First-principles data

LDA run on AlB2-type NbB2 (space group P6/mmm) finished: volume = 8.9 Å³/atom
PBEsol run on KLaHf2O6 (space group No. 38) finished: longest distance from K to its first shell of neighbours = 3.112 Å
r2SCAN run on SrInGaO4 (space group No. 74) finished: hole mass (harmonic mean over directions) = 2.321 m_e
HSE12 run on dysprosium disilicate (space group No. 12) finished: net moment = 0.91 μB/atom
PBEsol run on Cd5Zn2Se2Te5 (space group R3m), +2.4% uniaxial strain along [0001] finished: volume = 31.0 Å³/atom
LDA run on manganese disulfide (space group No. 136) finished: density of states within about 0.2 eV of the Fermi level = 0.776 states/eV per atom, largest spin moment on one atom = 1.535 μB; vs measured: MnS2 (pyrite, Pa-3): ordered moment 5 μB (for Mn)
r2SCAN run on Fe5Pb2Ge (space group No. 139) (remark: doubtful: it includes the strain energy of another functional's geometry) finished: energy of formation = 0.59 eV/atom
r2SCAN+SOC run on W3Co2Al3 (space group No. 189), +1.2% biaxial strain in the (11-20) plane finished: calculated band gap = 0.00 eV
PBEsol run on TaNbRu2Co2 (space group No. 44) (remark: without LO-TO splitting) finished: top optical phonon = 347 cm-1
PBEsol run on Hf4ZrN4 (space group No. 87) finished: bulk modulus = 240 GPa
LDA run on ScAgGa (space group No. 187) finished: energy of formation = -0.52 eV/atom
LDA run on PtIn2GeO6 (space group No. 146) finished: volume = 11.5 Å³/atom
LAK run on MoPdS4 (space group No. 14), on the lattice of MoPdSe4 finished: density of states within about 0.4 eV of the Fermi level = 0.601 states/eV per atom
r2SCAN run on CrPt2In (space group No. 123), -1.2% biaxial strain in the (001) plane finished: volume = 16.1 Å³/atom
AM05 run on Tl2MnF6 (space group P-3m1) finished: hole mass (harmonic mean over directions) = 2.041 m_e, largest spin moment on one atom = 2.701 μB
optB88-vdW run on Sn5Ge4Si (space group No. 8) finished: energy of formation = 0.04 eV/atom
LDA run on Zn2CdO3 (space group No. 36) finished: volume = 12.7 Å³/atom
rev-vdW-DF2 run on HBr phase III (space group Cmc21), -1.2% biaxial strain in the (001) plane finished: mean electron mass = 0.37 m_e
r2SCAN run on Sc4InSeS2 (space group No. 10) finished: bulk modulus = 84 GPa
SCAN+rVV10 run on NbWMo (space group No. 67), at 16 GPa finished: density of states within about 0.2 eV of the Fermi level = 0.453 states/eV per atom
PET-MAD-S 1.6 (machine-learned potential) run on ZrSiC2 (space group Pmc21) finished: lowest optical phonon at the zone centre (negative if imaginary) = 118.4 cm⁻¹
r2SCAN run on In3GaAs2Sb2 (space group No. 38), +2% biaxial strain in the (010) plane, other dimensions held finished: mean distance to the nearest neighbour = 2.668 Å, shortest distance from In to its first shell of neighbours = 2.673 Å, longest distance from In to its first shell of neighbours = 2.840 Å
HSE06 run on chalcopyrite magnesium silicon phosphide (space group No. 122), +0.5% uniaxial strain along [100] finished: volume = 20.7 Å³/atom; vs measured: unstrained MgSiP2 (I-42d): volume 20.65 Å³/atom (diffraction)
r2SCAN run on YMn3Ni2 (space group No. 191) (remark: not the ground state) finished: calculated band gap = 0.00 eV
PBEsol run on CaHgGe (space group No. 194) finished: energy of formation = -0.51 eV/atom
LDA run on C13H6S12 (space group No. 2) finished: mean electron mass = 2.75 m_e
HSE06 run on Ag3Al5 (space group No. 8) finished: calculated band gap = 0.00 eV
PET-OMat-S (machine-learned potential) run on Rb3SbBr6 (space group No. 225) finished: energy of formation = -1.41 eV/atom
r2SCAN+rVV10 run on BaLi4Sb2 (space group R-3m) finished: energy of formation = -0.92 eV/atom
PBEsol run on TaCr2BC (space group No. 26), on the lattice of TaMo2BC finished: net moment = 0.08 μB/atom
r2SCAN run on Hf5ZrMnZn5 (space group No. 44) finished: volume = 17.4 Å³/atom
PBEsol run on L10 PtCo (space group P4/mmm) (remark: not the ground state) finished: density = 16.48 g/cm³, mean distance to the nearest neighbour = 2.611 Å, lattice constant a = 2.656 Å, lattice constant c = 3.626 Å, mean distance from the Co site to its 12 nearest neighbours = 2.626 Å; vs measured: a = 2.691, c = 3.684 Å (diffraction); PtCo (phase not stated): density 15.74 g/cm³ (annealed, partially ordered)